Simulation summary

[MACE-MPA-0 (machine-learned potential)] cubic AuPt3 in Pm-3m: average volume per atom = 16.1 A^3/atom
[DFT (r2SCAN)] TiNb3Mo2Al4 in P1: average volume per atom = 16.3 A^3/atom
[DFT (PBEsol)] orthorhombic Co2CuSrF8 in Cmmm: average volume per atom = 13.3 A^3/atom
[PET-OMat-S (machine-learned potential)] orthorhombic CeYbSe3 in Cmcm: average volume per atom = 26.6 A^3/atom [lab value: volume = 25.98 Å³/atom (diffraction)]
[PET-MAD-S 1.6+D3(BJ) (machine-learned potential)] KRbCl4F2 in P4/mmm: average volume per atom = 25.2 A^3/atom
[DFT (r2SCAN)] MgS in Cmc21: average volume per atom = 22.6 A^3/atom [lab value: MgS (Fm-3m): volume = 17.61 Å³/atom (diffraction)]
[DFT (PBEsol)] rhombohedral SrBaSeTe in R3m: average volume per atom = 35.6 A^3/atom
[rev-vdW-DF2] 2H-CdI2: average volume per atom = 36.1 A^3/atom [lab value: CdI2 (P3m1): volume = 35.45 Å³/atom (diffraction)]
[MACE-MPA-0 (machine-learned potential)] monoclinic YLaSi2O7 in C2: average volume per atom = 14.1 A^3/atom
[hybrid DFT (HSE06)] triclinic Pd5S in P-1: average volume per atom = 14.8 A^3/atom
[SevenNet-l3i5 (machine-learned potential)] tetragonal Fe2BaSe4 in I4/m (remark: not the ground state): average volume per atom = 24.1 A^3/atom
[DFT (PBEsol)] BaPdZnAl in R3m: average volume per atom = 24.0 A^3/atom
[DFT (PBEsol)] ScSeS in P-1: average volume per atom = 20.4 A^3/atom
[optPBE-vdW] monoclinic Cu2Pd7 in C2/m: average volume per atom = 14.8 A^3/atom
[optB88-vdW] cubic GaRhLi2 in F-43m: average volume per atom = 13.4 A^3/atom [lab value: volume = 13.72 Å³/atom (diffraction)]
[PET-OMat-S (machine-learned potential)] Ga3Al2N2Sb3 in Cm: average volume per atom = 20.7 A^3/atom
[DFT (PBEsol)] monoclinic Cu2Ag2Ba2SeS3 in Cm: average volume per atom = 21.5 A^3/atom
[DFT (r2SCAN)] monoclinic Y2C3N6 in C2/m: average volume per atom = 12.7 A^3/atom
[SevenNet-l3i5 (machine-learned potential)] monoclinic Ti2CoS4 in C2/m: average volume per atom = 15.8 A^3/atom
[PET-OMat-S (machine-learned potential)] monoclinic ZnHg4CdS6 in Cm: average volume per atom = 25.6 A^3/atom
[DFT (r2SCAN)] trigonal PtIrBaS6 in P312: average volume per atom = 25.3 A^3/atom
[DFT (r2SCAN)] monoclinic WCuO4 in P2_1/c (remark: not the ground state): average volume per atom = 11.0 A^3/atom [lab value: WCuO4 (P-1): volume = 11.10 Å³/atom (diffraction)]
[optPBE-vdW] monoclinic Al5GaAs4Sb2 in Cm: average volume per atom = 26.0 A^3/atom
[DFT (PBEsol)] rhombohedral La4Ba3O9 in R3: average volume per atom = 19.2 A^3/atom
[DFT (PBEsol)] Li4SrAs2 in R-3m: average volume per atom = 18.7 A^3/atom
[DFT (r2SCAN)] orthorhombic PdCu5TiY in Pmm2: average volume per atom = 14.8 A^3/atom
[PET-OMat-S (machine-learned potential)] Mg5SSe4 in Immm: average volume per atom = 20.3 A^3/atom
[DFT (PBEsol)] orthorhombic RuTiSr4O8 in Cmmm: average volume per atom = 13.4 A^3/atom
[DFT (r2SCAN)] rhombohedral CoFeMn2 in R3m (remark: doubtful): average volume per atom = 13.3 A^3/atom
[PET-OMat-S (machine-learned potential)] tetragonal Ag4TeS5 in I4/m: average volume per atom = 19.7 A^3/atom
[DFT (r2SCAN)] orthorhombic Sb2O3 in Pccn: average volume per atom = 16.8 A^3/atom [lab value: volume = 16.50 Å³/atom (diffraction)]
[DFT (PBEsol)] orthorhombic AuCuY2Mg3 in Amm2: average volume per atom = 22.7 A^3/atom